DFT results

## Al (space group Fm-3m)
PBEsol results
V/N: 16.2 Å³/atom
experiment: volume 16.60 Å³/atom (diffraction)